First-principles data

Formula & Space group & Functional & Volume [Å³/atom] & expt. \\
\hline
monoclinic LiAsSe$_{2}$ & C2/m & PET-OMat-S (machine-learned potential) & 22.7 & LiAsSe2 (Cc): volume = 21.74 Å³/atom (100 K, diffraction) \\
titanium mononitride (TiN) & - & MEAM (force field) & 9.5 & volume = 9.49 Å³/atom (diffraction) \\